First-principles data

BaCo$_{2}$CN (#69), -1.5% biaxial strain in the (001) plane
functional: DFT-PBEsol
N(E) within ~0.2 eV of E$_{F}$: 0.540 states/eV per atom
energy difference ΔE with respect to the unstrained lattice: 11.07 meV atom⁻¹
avg. in-plane stress (+ = tension): -7.269 GPa

NbHfSr2O6 (P4/mmm, tetragonal)
functional: DFT-PBE
remark: without LO-TO splitting
highest optical phonon frequency at Γ: 761 cm⁻¹

HfGeO4 (P-4m2)
functional: DFT-PBE
lowest optical phonon frequency at Γ (imaginary shown as negative): 30.68 cm⁻¹

HfTi$_{2}$TaSi$_{8}$ (#6), at 8 GPa
functional: DFT-r2SCAN
lattice constant a: 7.044 Å
b-axis length: 3.552 Å
lattice parameter c: 6.991 Å
density ρ: 6.668 g/cm³
⟨d$_{NN}$⟩: 2.478 Å
shortest Ta–neighbor distance in the first coordination shell: 2.586 Å

Ba2Al4AsP3 (P21), -1.5% uniaxial strain along [100], other dimensions held
functional: DFT-PBE
remark: doubtful: the k-points may have missed a band edge, or a crossing of bands
CBM effective mass: 0.54 m_e

Mg$_{2}$Mn$_{3}$O$_{5}$ (#12)
functional: DFT-r2SCAN
total magnetic moment per atom: 0.00 μB/atom

B$_{6}$N$_{5}$P (#189)
functional: HSE06@PBE
calculated VBM–CBM gap: 1.87 eV

Nb$_{6}$HgSn (#200)
functional: DFT-PBEsol
calculated VBM–CBM gap: 0.00 eV

LiScTe$_{2}$ (#166)
functional: DFT-PBEsol
V/N: 25.0 Å^3/atom

TiZnGa2 (P4/mmm), +0.5% uniaxial strain along [001]
functional: DFT-PBE
V/N: 15.4 Å^3/atom

TiSi$_{2}$O$_{6}$ (#21)
functional: mBJ
hole effective mass m$_{h}$* harmonically averaged over directions: 2.801 m_e

Cu2PbO2 (C2/c), -1.5% biaxial strain in the (010) plane
functional: DFT-PBE
remark: doubtful
hole effective mass m$_{h}$* harmonically averaged over directions: 1.337 m_e

2H-Si$_{0.5}$Ge$_{0.5}$, started as wurtzite
functional: DFT-PBE
density ρ: 3.788 g/cm³
⟨d$_{NN}$⟩: 2.425 Å
lattice constant a: 3.953 Å
lattice parameter c: 6.527 Å
shortest distance between silicon and a neighbouring atom: 2.425 Å

AuO$_{2}$F$_{6}$ (#2)
functional: rev-vdW-DF2
N(E) within ~0.2 eV of E$_{F}$: 0.996 states/eV per atom

ordered Sc$_{0.5}$Al$_{0.5}$N (#74)
functional: DFT-PBEsol
relative energy E$_{rel}$ (reference: P4/mmm ordering): -50.89 meV atom⁻¹

ordered Sc$_{0.25}$In$_{0.25}$Al$_{0.5}$N (#82), -3% biaxial strain in the (001) plane, other dimensions held
functional: DFT-PBEsol
⟨d$_{NN}$⟩: 1.918 Å
shortest In–neighbor distance in the first coordination shell: 2.116 Å
longest In–neighbour distance in the first coordination sphere: 2.116 Å

PbCd2ZnSe4 (P3m1), at 1.5 GPa
functional: DFT-PBE
relative volume variation: -3.582 %

B2 FeRh (Pm-3m), -3% biaxial strain in the (001) plane
functional: DFT-PBEsol
N(E) within ~0.2 eV of E$_{F}$: 1.151 states/eV per atom
⟨v$_{F}$⟩: 2.907 10⁵ m/s
near-E$_{F}$ spin polarization: -60.23 %
largest local spin magnetic moment μ$_{spin}$: 3.100 Bohr magnetons
energy difference ΔE with respect to the unstrained lattice: 15.28 meV atom⁻¹
avg. in-plane stress (+ = tension): -4.991 GPa
experimental value: unstrained FeRh (Pm-3m): ordered moment = 3.3 μB (for Fe, neutron diffraction)

HfMo2N3 (C2/m)
functional: r2SCAN+rVV10
remark: doubtful: it includes the strain energy of another functional's geometry
ΔE$_{f}$: -0.96 eV per atom

low kalsilite (KAlSiO$_{4}$), +1% biaxial strain in the (0001) plane
functional: GLLB-SC
calculated direct gap E$_{g}$,dir: 8.626 eV

CdSnO$_{3}$ (cadmium metastannate) (#12), +2.4% uniaxial strain along [010]
functional: DFT-r2SCAN
V/N: 13.8 Å^3/atom

ZrTiSe3Te, sheet
functional: WC
remark: doubtful: it includes the strain energy of another functional's geometry
ΔE$_{f}$: -1.10 eV per atom

RbFeMo2O8 (P-3m1), +3% uniaxial strain along [1-100], other dimensions held
functional: DFT (LDA)
⟨d$_{NN}$⟩: 1.861 Å
shortest O–neighbor distance in the first coordination shell: 1.725 Å
longest O–neighbour distance in the first coordination sphere: 1.862 Å

Al4N3P (Amm2)
functional: DFT-r2SCAN
V/N: 12.6 Å^3/atom